First-principles data

Within r²SCAN, Ag$_{8}$Al$_{8}$OS$_{15}$ in No. 5 is found to have a mass density of 3.96 g/cm³, an energy above the convex hull of competing phases of 36 meV atom⁻¹ and an energy of cohesion of 4.06 eV per atom.

Y2MgGe2 in P4/mbm was studied in GGA-PBEsol, where its mass density equals 5.31 g/cm³, its energy above the convex hull of competing phases equals -30 meV atom⁻¹ and its Fermi-level density of states equals 0.31 per eV per atom.

Within r²SCAN, K2PbBe2F8 in R-3m is found to have an average volume per atom of 13.3 A^3/atom. Measurements on K2PbBe2F8 (R-3m) find a volume of 13.55 Å³/atom (diffraction).

Within r²SCAN, a (10$\bar{1}$3)-oriented surface of BaGeO$_{6}$Te in No. 188 is found to have a surface energy γ of 0.98 J/m².

Within r²SCAN+U, the (110) surface of MgCrVO4 in Imma is found to have a ΔE_H* (anion site) of -0.32 eV.

As$_{4}$BeSi$_{2}$Zn in No. 82 was studied in HSE, where its calculated E$_{g}$ equals 1.76 eV.

Within r²SCAN, a (210)-oriented surface of ordered ZnSiSb$_{0.5}$P$_{1.5}$ in No. 5 is found to have a surface energy γ of 0.84 J/m².

Within r²SCAN, B$_{2}$Ru$_{2}$Si in No. 139 is found to have a mass density of 8.10 g/cm³, an energy above the convex hull of competing phases of -7 meV atom⁻¹, an energy of cohesion of 6.39 eV per atom and a Fermi-level density of states of 0.17 per eV per atom.

A (11$\bar{1}$)-oriented surface of PtSi$_{24}$Ta$_{11}$ in No. 5 was studied in r²SCAN, where its surface energy γ equals 1.81 J/m².

Within r²SCAN+rVV10, AuRb$_{3}$Sn$_{4}$ in No. 59 is found to have a mass density of 5.03 g/cm³, an energy above the convex hull of competing phases of -29 meV atom⁻¹ and an energy of cohesion of 2.90 eV per atom.

Ti2AsS in P-6m2 was studied in r²SCAN, where its mass density equals 5.15 g/cm³, its energy of cohesion equals 5.08 eV per atom and its Fermi-level density of states equals 0.555 per eV per atom.

CoIn$_{8}$ in No. 189 was studied in r²SCAN (remark: the magnetic order is undecided), where its magnetic moment per atom equals 0.00 μB per atom.

Within r²SCAN, a neutral Cd vacancy defect ($\mathrm{v_{Cd}}$) in Cd$_{2}$P$_{2}$Sr in No. 164 is found to have a change in total cell magnetization due to one vacancy of 0.00 Bohr magnetons.

B$_{2}$NbZr in No. 38 was studied in r²SCAN, where its heat of formation equals -0.78 eV per atom.

Within r²SCAN, BiInO$_{6}$Te in No. 163 is found to have a mass density of 7.32 g/cm³, an energy above the convex hull of competing phases of 22 meV atom⁻¹ and an energy of cohesion of 4.07 eV per atom.

lithium nitrate in No. 167 was studied in HSE, where its calculated minimum vertical gap between the valence and conduction bands equals 5.58 eV.

Within r²SCAN+rVV10, AgAu$_{7}$ in No. 225 is found to have an elongation of the Wulff shape of 1, a flatness of the Wulff construction of 1, a fraction of the Wulff shape covered by the predominant {hkl} family of 46 %, a Wulff-shape surface energy Σγ_hkl A$_{hkl}$/ΣA_hkl of 1.304 J/m², a formation energy E$_{f}$ of 5 nm NPs of 0.146 eV per atom and a sphericity of the equilibrium crystal shape of 0.96.

Within r²SCAN, Nb$_{4}$O$_{32}$PdSr$_{23}$ in No. 8 is found to have a shear modulus G of 51 GPa and a modulus of elasticity in tension of 127 GPa.

Within r²SCAN, BaK$_{2}$Nb$_{2}$O$_{7}$ in No. 139 is found to have a magnetic moment per atom of 0.00 μB per atom.

O$_{8}$Pb$_{6}$Si in No. 216 was studied in HSE06 with spin-orbit coupling where it matters, at 300 K, where its electron density-of-states effective mass (HSE06) equals 1.31 m₀.

Ag4Sb2O5 in Pnna was studied in HSE, where its average volume per atom equals 17.4 A^3/atom.

Se$_{4}$Sn$_{3}$Sr in No. 6 was studied in DD-r²SCANH with spin-orbit coupling, where its calculated E$_{g}$ equals 0.91 eV.

Within r²SCAN, Bi3SbO7 in P-1 is found to have an average volume per atom of 15.0 A^3/atom. Experimentally, Bi3SbO7 (P-1) has a volume of 14.88 Å³/atom (diffraction).

The (10-14) surface of CuSiAsTe in R3m was studied in RPBE, where its surface energy γ equals 0.20 J/m².